DFT results

Q: What does PBEsol give for monoclinic In$_2$GaAlP$_4$ (indium gallium aluminum phosphide) in Pm (-3% uniaxial strain along [010], other dimensions held)?
A: The calculated direct band gap is 0.948 eV.

Task: estimate the RS-DDH result for monoclinic Mg$_2$LiTlSe$_4$ (magnesium lithium thallium selenide) in Cm.
Answer: calculated E$_g$ 1.64 eV

Q: What does r2SCAN give for cubic silver tetrathiophosphate in P$\bar{4}$3m (remark: without LO-TO splitting)?
A: The ω$_{max}$(Γ) is 479 1/cm.

Q: What does HSE06 give for orthorhombic gallium orthophosphate in C222$_1$?
A: The calculated E$_g$ is 6.61 eV.
In the lab, GaPO4 (P3121) shows a band gap of 7.1 eV.

Q: What does PBEsol give for orthorhombic La$_2$Ga$_3$C (lanthanum gallium carbide) in Imm2?
A: The ΔE$_f$ is -0.29 eV atom⁻¹.

Q: What does PBEsol give for tetragonal Zn$_2$MnBa$_2$P$_2$O$_2$ in I4/mmm?
A: The average DOS within approximately ±0.2 eV of the Fermi level is 0.356 states/eV per atom, the spin polarisation of the electronic states near the Fermi level is -72.18 % and the highest spin moment of any atom is 3.724 μ_B.

Q: What does PET-MAD-S 1.6 (machine-learned potential) give for Hf3NbCN3 in Immm?
A: The lowest zone-centre optic mode frequency (negative when imaginary) is 121.4 1/cm.

Task: estimate the r2SCAN result for cubic lutetium stannate in Fd$\bar{3}$m (remark: doubtful: two programs disagree under PBEsol).
Answer: density ρ 8.502 g cm⁻³

Q: What does PBEsol give for cubic Cs$_2$NaIrO$_6$ (cesium sodium iridium oxide) in Fm$\bar{3}$m?
A: The volume is 15.9 Å³/atom.

Q: What does r2SCAN give for triclinic Zn$_4$CdMgSe$_4$STe in P1?
A: The hole conductivity effective mass (directional harmonic mean) is 0.367 m0, the frequency of the highest optical mode at Γ in the computed cell is 339.9 1/cm and the energy relative to the composition-weighted average of Mg$_2$Zn$_4$Se$_4$STe and Cd$_2$Zn$_4$Se$_4$STe in their P1 forms is 3.499 meV atom⁻¹.

Q: What does r2SCAN+SOC give for MoAlSb in I4mm?
A: The volume is 17.0 Å³/atom.

Q: What does HSE06 give for monoclinic Ga$_2$InN$_2$Sb in Cm (remark: doubtful)?
A: The average DOS within approximately ±0.4 eV of the Fermi level is 0.123 states/eV per atom.

Q: What does PBEsol give for cubic MnRh$_2$Si (manganese rhodium silicide) in Fm$\bar{3}$m?
A: The lowest zone-centre optic mode frequency (negative when imaginary) is 175.2 1/cm.

Q: What does PET-OMAD-S (machine-learned potential) give for ZrZnAg in I4mm?
A: The arithmetic mean of the Voigt and Reuss shear moduli is 35.16 GPa, the aggregate Young's modulus Y (VRH) is 95.01 GPa, the second-order elastic constant C$_{11}$ is 120.8 GPa, the second-order elastic constant C$_{12}$ is 97.25 GPa, the second-order elastic constant C$_{13}$ is 96.33 GPa and the second-order elastic constant C$_{33}$ is 137.5 GPa.

Q: What does r2SCAN give for orthorhombic intermetallic AgAuSn$_8$ in C222?
A: The average DOS within approximately ±0.4 eV of the Fermi level is 0.424 states/eV per atom and the frequency of the highest optical mode at Γ in the computed cell is 135.1 1/cm.

Task: estimate the PBEsol result for tetragonal ordered Cd$_{0.5}$Hg$_{0.5}$S in I$\bar{4}$2d (+1.5% biaxial strain in the (100) plane).
Answer: lowest zone-centre optic mode frequency (negative when imaginary) 31.63 1/cm